Computed values

| compound | symmetry | system | experiment | method | remark | result |
|---|---|---|---|---|---|---|
| ZrTi3Si3Ge | Pm | - | - | PBEsol | - | lattice constant a 5.078 Å; lattice constant b 3.685 Å; lattice constant c 6.639 Å |
| tetragonal VLaO4 | I41/amd | - | VLaO4 (P21/c): optical gap 3.4 eV (roughly, from a Tauc plot that assumes an indirect gap, at room temperature, by diffuse reflectance, on a polycrystal) | r2SCAN | - | calculated band gap 3.4 eV |
| rock-salt NbC | - | - | - | PW91 | - | density of states within about 0.2 eV of the Fermi level 0.372 states/eV per atom; mean Fermi velocity 8.008 10⁵ m/s |
| delafossite LaCuO2 | R-3m | - | - | B3LYP | - | calculated widest gap near the Fermi level 4.448 eV; calculated gap between filled and empty levels 4.448 eV |
| Cu3Au-type PtCu3 | - | - | - | PBEsol | - | density of states within about 0.4 eV of the Fermi level 0.402 states/eV per atom |
| In4AlGaAs6 | Cm | - | - | PBEsol | - | bulk modulus 59 GPa |
| CuKH3 | I4/mcm | neutral vacant copper site, 30-atom cell, chemical potentials of the pure elements | - | PET-OMat-S (machine-learned potential) | - | formation energy 0.6 eV |
| full-Heusler AlMn2V | - | - | - | RPBE | doubtful: the average over energy may be far from the value at the Fermi level itself, and can even change the other way | spin polarisation near the Fermi level -87.71 % |
| sanmartinite (WZnO4) | - | (001) surface plane, 10.0 Å thick layer | - | HSE06 | - | ionization potential 8.9 eV |
| (11-20)-oriented Cd2MgTe3 surface | P3m1 | 9.3 Å thick layer | - | HSE06@PBE | - | ionization potential 5.9 eV |
| (010)-oriented ordered In0.5Ga0.5AlS3 surface | Cm | 7.4 Å thick layer | - | HSE06@PBE | - | electron affinity 4.4 eV |
| Hg7RbK | P3m1 | - | - | MACE-MPA-0 (machine-learned potential) | - | shear modulus (Hill average) 3.23 GPa; Young's modulus (Hill average) 8.72 GPa; highest zone-centre vibration of the computed cell 72.18 cm⁻¹; energy of mixing from Rb2Hg7 and K2Hg7 in the P-3m1 structure 0.897 meV/atom; Poisson's ratio (Hill average) 0.348; longitudinal speed of sound in a polycrystal 1.282 km/s |
| B3N2P | Cm | neutral vacant boron site (site 1 of 6), 36-atom cell, chemical potentials of the pure elements | - | WC | doubtful: it includes the strain energy of another functional's geometry | formation energy -0.6 eV |
| PtHfS4 | P2/m | atomically thin sheet, 2 monolayers | - | PBEsol | - | ionization potential 6.2 eV |
| CuIn2 | Fm-3m | neutral copper-on-indium antisite, 24 atoms per supercell | - | PW91 | - | density of states within about 0.4 eV of the Fermi level 0.370 states/eV per atom |
| zinc-blende CdS | - | indium substitutional on cadmium, 1 out of 16 | - | PBEsol+D3 | doubtful: it includes the strain energy of another functional's geometry | substitution energy 0.7 eV |
| ferroelectric LiTaO3 | R3c | (11-20) surface, 7.7 Å film | - | RPBE | doubtful: it includes the strain energy of another functional's geometry | surface energy 1.2 J/m² |
| t-HfO2 | - | tantalum substitutional on hafnium, 1 out of 8 | - | r2SCAN | - | net spin moment of the cell 1 μB; largest spin moment on one atom 0.721 μB |
| (100)-oriented ordered Mo0.5W0.5Si2 surface | Cmmm | 4.5 Å thick layer | - | LDA | - | density of states within about 0.2 eV of the Fermi level 0.753 states/eV per atom |
| AlWZrC | P-6m2 | tantalum substitutional on zirconium, 1 out of 8 | - | PET-OMAD-S (machine-learned potential) | - | substitution energy 0.3 eV |
| Sb2Se3 | - | atomically thin sheet | - | PBE+D3 | - | calculated band gap 0.6 eV |
| (001)-oriented MoGeSi surface | Cmcm | 7.0 Å thick layer | - | r2SCAN | - | density of states within about 0.2 eV of the Fermi level 0.671 states/eV per atom |
| (001)-oriented eta-Sn4Au surface | Ccce | 10.0 Å thick layer | - | SevenNet-l3i5 (machine-learned potential) | - | surface energy 0.3 J/m² |
| (11-20)-oriented SnTlRbF6 surface | P3m1 | 6.2 Å thick layer | - | PBE | - | surface energy 0.2 J/m² |